AuS2Sc (space group R-3m) / r²SCAN / volume 22.8 Å³ per atom
Cu16InLa7O32 (space group C2) / HSE06 / volume 11.8 Å³ per atom
ordered Zr0.5Ti2.5N (space group P3m1) / r²SCAN / volume 14.4 Å³ per atom
AlTbTc (space group Imma) / r²SCAN / volume 18.8 Å³ per atom
C49 HfSi2, without spin polarization / r²SCAN / volume 16.2 Å³ per atom; vs expt.: HfSi2 (Cmcm): volume = 16.23 Å³/atom (diffraction)
LiTl7Ti8W8O40F8 (space group Cm) / r2SCANh / volume 15.0 Å³ per atom
SmFe4Co (space group P-6m2) / r²SCAN / volume 15.0 Å³ per atom
Cl3CsOsRe2Se4 (space group Cc) / r2SCAN+rVV10 / volume 26.9 Å³ per atom
hcp Cd, without spin polarization / r²SCAN / volume 22.1 Å³ per atom; vs expt.: Cd (P63/mmc): volume = 21.59 Å³/atom (diffraction)
Ce2Sn5 (space group Cmmm) / r2SCAN+rVV10 / volume 26.8 Å³ per atom
Mg2CdZn2Se5 (space group I-4m2) / r2SCAN+rVV10 / volume 25.0 Å³ per atom
Zn11GeMo12O48 (space group C2) / r2SCANh / volume 10.7 Å³ per atom
CaMg8Ni4 (space group I4/mmm) / r²SCAN / volume 17.5 Å³ per atom
As3In5Se3 (space group Cm) / r2SCANh / volume 29.1 Å³ per atom
rhombohedral Nb2O6Pb (space group R3m) / r²SCAN / volume 13.8 Å³ per atom; vs expt.: volume = 13.62 Å³/atom (diffraction)
Gd2MgIr2 (space group P4/mbm) / r²SCAN / volume 21.5 Å³ per atom